Computed values

Formula, Symmetry, System, measured, Theory, Remark, Result
Cd3Hg2Se2Te3, R3m, -, -, MACE-MPA-0+D3(BJ) (machine-learned potential), -, heat of formation -0.32 eV atom⁻¹
cubic Ba₂ScAuO₆, #225, -, -, PBEsol, without LO-TO splitting, maximum zone-center phonon frequency (no LO-TO splitting) 718 cm⁻¹
Ta4Cr3, P6/mmm, "+3.6% uniaxial strain along [0001], other dimensions held", -, PET-OMat-S (machine-learned potential), without LO-TO splitting, maximum zone-center phonon frequency (no LO-TO splitting) 302 cm⁻¹
Ba2RuH6, Fm-3m, -, -, PBEsol, -, harmonic mean of the directional hole effective masses 4.728 m_e; modulus of rigidity (Hill average) 21.15 GPa; E_VRH 54.89 GPa; elastic modulus C11 83.54 GPa; elastic modulus C12 25.99 GPa
trigonal BiTeF, #156, -, -, rVV10, -, elastic modulus C13 27.31 GPa; elastic modulus C33 29.61 GPa; elastic modulus C44 12.54 GPa; Hill-averaged Poisson ratio 0.318
orthorhombic MoCo₂, #71, "+3% biaxial strain in (001), no Poisson relaxation", -, PET-OMat-S (machine-learned potential), -, lowest zone-center optical phonon frequency (negative if imaginary) 112.4 cm⁻¹
zircon ScVO₄, -, -, volume 11.72 Å³/atom (diffraction), GAM, -, volume 12.2 Å^3/atom
Lu3CuO6, P-1, -, -, vdW-DF-C09, -, electron effective mass m* 1.64 m_e
2H-WSe₂, #194, -, volume 20.15 Å³/atom (diffraction), r2SCAN+D3(BJ), -, volume 20.5 Å^3/atom
tetragonal KGaSnS₄, #82, -, -, PBEsol, -, lowest zone-center optical phonon frequency (negative if imaginary) 66.77 cm⁻¹; average electronic part of the relative permittivity 4.901; directionally averaged long-wavelength refractive index 2.214; n_e − n_o -0.056
InGa3Al4Sb8, R3m, -, -, LDA, doubtful: it includes the strain energy of another functional's geometry, heat of formation -0.15 eV atom⁻¹
tetragonal BaMg₂AgIn, #107, -, -, PET-OMat-S (machine-learned potential), -, volume 28.9 Å^3/atom
tetragonal MgZn₃Zr₄Bi₄, #107, -, -, r2SCAN, -, N(E) within ~0.4 eV of E_F 0.443 states/eV per atom; highest phonon frequency at q = 0 for the cell used in the calculation 280.4 cm⁻¹; enthalpy of mixing ΔH_mix from the P4/nmm end members MgZrBi and ZnZrBi 10.46 meV atom⁻¹
PtAg3, Pm-3m, "+3% uniaxial strain along [111], other dimensions held", -, r2SCAN, -, mean distance to the closest neighbouring atom 2.865 Å; minimum distance from Pt to its nearest neighbors 2.865 Å; longest center-to-vertex distance in the Pt coordination polyhedron 2.922 Å
monoclinic ordered MgTe₀.₂₅S₀.₇₅, #8, -, -, PET-MAD-S 1.6 (machine-learned potential), -, heat of formation -1.48 eV atom⁻¹
Hf2Ni2Sn, Cmmm, -, -, PBEsol+DMFT, -, maximum long-time d-shell magnetic moment in the paramagnetic phase 0.044 Bohr magnetons; largest equal-time local magnetic moment of any d shell 1.036 Bohr magnetons; quasiparticle mass renormalisation 1.086
trigonal Hf₂ZrS₄Te₂, #156, -, -, rVV10, -, cell length a 3.775 Å; unit-cell parameter c 18.63 Å; mass per unit volume 6.006 g cm⁻³; mean distance to the closest neighbouring atom 2.653 Å
monoclinic KAuCdS₂, #13, -, -, r2SCAN, -, harmonic mean of the directional hole effective masses 0.953 m_e
orthorhombic MgCuO₂, #67, under uniaxial strain of +1.5% in the [010] direction, -, mBEEF, -, N(E) within ~0.2 eV of E_F 0.258 states/eV per atom
monoclinic Zr₂PbGeS₆Se₂, #8, -, -, MS0, -, calculated energy band gap 0.71 eV
tetragonal Mg₂InBi, #123, -, -, r2SCAN, -, cell length a 4.837 Å; unit-cell parameter c 4.259 Å; mass per unit volume 6.206 g cm⁻³; mean distance to the closest neighbouring atom 3.222 Å; mean bond length at the Mg site for 12-fold coordination 3.288 Å
hexagonal TiNiGa, #189, (101̄0)-plane biaxial strain: +1%, -, r2SCAN+SOC, -, calculated energy band gap 0.00 eV
InAl2NSb2, Cm, -, -, LDA, -, volume 21.7 Å^3/atom
monoclinic YSc₃Al₄Pb₄, #8, -, -, SevenNet-0 (machine-learned potential), -, heat of formation -0.29 eV atom⁻¹
Ba3Au2Cu2As4, P-3m1, -, -, r2SCAN, without LO-TO splitting, maximum zone-center phonon frequency (no LO-TO splitting) 213 cm⁻¹
orthorhombic MgCdZn₂O₄, #65, +2.25% shear deformation between [010] and [001], -, r2SCAN, -, calculated energy band gap 1.53 eV
monoclinic BiPS₂I₂, #6, -, -, rVV10, -, volume 32.0 Å^3/atom
Ca4Cd4SiGe3, I4mm, -, -, PBEsol, -, heat of formation -0.45 eV atom⁻¹
rhombohedral TaS₂, #166, -, TaS2 (Fmm2): volume 35.06 Å³/atom (diffraction), r2SCAN+rVV10, -, volume 19.8 Å^3/atom
CdPb3Se3Te, R3m, -, -, r2SCAN, -, electron effective mass m* 0.26 m_e
tetragonal K₂MgZnAs₂, #115, -, -, PET-OMAD-S (machine-learned potential), -, elastic modulus C44 14.52 GPa; Hill-averaged Poisson ratio 0.232; longitudinal sound velocity v_l (polycrystalline) 3.899 km s⁻¹; transverse elastic wave velocity in the polycrystal 2.303 km s⁻¹; Debye temperature Θ_D from the average sound velocity 260.4 K
rhombohedral CdB₂SiO₆, #148, -, -, MACE-MPA-0 (machine-learned potential), without LO-TO splitting, maximum zone-center phonon frequency (no LO-TO splitting) 1202 cm⁻¹